Simulation summary

compound; space group; theory; volume [A^3/atom]; experimental value
YCuW2O8; P-1; SevenNet-l3i5 (machine-learned potential); 13.6; YCuW2O8 (P1): volume 12.59 Å³/atom (diffraction)
Nb5MnAu4; P4/mmm; r²SCAN; 16.8; -